Simulation summary

Compound  Space group  System  Theory  Remark  Result  experiment
CaMnAs  P4/nmm  at 4.5 GPa  BLYP  -  computed electronic band gap 0.0 eV  -
UFe2In  Fm-3m  -  LDA  -  total magnetic moment per atom 0.0 Bohr magnetons per atom  -
W2N3  P63/mmc  uniaxial strain ε = +3.6% along [0001]  r2SCAN+D3(BJ)  -  unit-cell parameter a 2.887 Å; lattice constant c 15.95 Å; ρ 11.82 g/cm³; avg. NN distance rNN 2.046 Å; smallest first-neighbour distance of tungsten 2.003 Å; distance from W to its farthest first-shell neighbor 2.217 Å  unstrained W2N3 (P63/mmc): a = 2.89, c = 15.286 Å
TiPt2S2Se4  P-3m1  -  TPSS  doubtful: it includes the strain energy of another functional's geometry  ΔHf -0.6 eV per atom  -
PdCu3Au3In5  P3m1  -  r²SCAN  -  D(E) averaged from about 0.4 eV below to about 0.4 eV above EF 0.341 states/eV per atom  -
ZrVO4  P2/c  ISPIN = 1  r²SCAN  -  atomic volume 10 Å³ per atom  -
Te3As4  R-3m  uniaxial strain ε = +1.5% along [0001]  rev-vdW-DF2  doubtful: the k-mesh, or the interpolation on it, may be too coarse  D(E) averaged from about 0.4 eV below to about 0.4 eV above EF 0.214 states/eV per atom  -
PbSr4O5  C2/m  -  r²SCAN  -  atomic volume 17 Å³ per atom  -
ZnCu2Al3  P4/mmm  -  SevenNet-0 (machine-learned potential)  doubtful: it relaxed to a cell whose proportions differ from the given one's by over 8%  atomic volume 14 Å³ per atom  -
RuSi  P4/nmm  -  GW (G0W0@PBEsol)  -  computed electronic band gap 0.0 eV  RuSi (P213): band gap = 0.26 eV (electrical transport)
VRh3  Pm-3m  (001) in-plane biaxial strain of -0.8%  r²SCAN  -  average Fermi velocity 5.128 10⁵ m/s; E_strain 2.594 meV per atom; mean in-plane stress σ∥ (positive = tensile) -3.863 GPa  -
Ni5AlAs  P4/mmm  -  PET-OMat-S (machine-learned potential)  without LO-TO splitting  ω_max(Γ) 321 cm-1  -
NbMo3S7Se  Cm  -  r2SCAN+SOC  -  D(E) averaged from about 0.4 eV below to about 0.4 eV above EF 0.277 states/eV per atom  -
ordered In0.25Ga0.75P  P3m1  -3% biaxial (10-10) strain at constant perpendicular cell length  HSE06  -  computed minimum direct energy gap 1.611 eV  -
Mg2GaSbN4  Pmc21  -  HSE06  -  computed electronic band gap 2.1 eV  -
HfPtGe  Pnma  (010) in-plane biaxial strain of +1%  r²SCAN  -  E_strain 2.986 meV per atom; mean in-plane stress σ∥ (positive = tensile) 2.804 GPa  -
ScBiTe  P4/nmm  -  HISS  -  Voigt–Reuss–Hill shear modulus 27.45 GPa; VRH-averaged elastic modulus E 72.38 GPa; elastic constant C11 110.5 GPa; elastic constant C12 72.68 GPa; elastic constant C13 26.96 GPa; elastic constant C33 126.4 GPa  -
ordered Cd0.5Zn0.5Se0.75Te0.25  C2  (001) in-plane biaxial strain of -1%  HSE06  -  atomic volume 27 Å³ per atom  -
InGaS3  Cmc21  -  rev-vdW-DF2  -  mh* (harmonic average over directions) 0.767 m₀  -
Ba3Au2Zn2P4  P-3m1  -  optB88-vdW  -  D(E) averaged from about 0.4 eV below to about 0.4 eV above EF 0.153 states/eV per atom  -
C26H26Br2N2S3  P-1  -  LDA  doubtful: it includes the strain energy of another functional's geometry  ΔHf -0.1 eV per atom  -
Cs2SrS2O8  R-3m  -  HSE06  -  computed electronic band gap 7.4 eV  -
In2Ga5PSb6  R3m  -  PBEsol  -  atomic volume 29 Å³ per atom  -
In3Al2GaN5As  Cm  -1.5% uniaxial strain along [010], other dimensions held  r²SCAN  -  avg. NN distance rNN 2.030 Å; smallest first-neighbour distance of gallium 2.022 Å; distance from Ga to its farthest first-shell neighbor 2.314 Å  -
Cu8Al  I4/mmm  -  r2SCAN+SOC  -  atomic volume 12 Å³ per atom  -
Ti6Ga2N  Fm-3m  -  MACE-MPA-0 (machine-learned potential)  -  lowest zone-centre optic mode frequency (negative when imaginary) 107.9 cm-1  -
Sn2PtS6  C2/m  (001) in-plane biaxial strain of -1.5%  optPBE-vdW  -  atomic volume 22 Å³ per atom  -
H3GaNF3  Aem2  +2.25% biaxial (010) strain at constant perpendicular cell length  HSE06@PBE  -  computed electronic band gap 7.4 eV  -
CdClI  P-1  -  MACE-MPA-0+D3(BJ) (machine-learned potential)  -  atomic volume 30 Å³ per atom  -
TiO3  Cmcm  -  rev-vdW-DF2  -  ΔHf -2.3 eV per atom  -
InAl3As3P  Amm2  -  PBEsol  -  median optical transition energy 4.122 eV  -
TaNb2Mn3  I4/mmm  -  PBEsol  -  ΔHf -0.2 eV per atom  -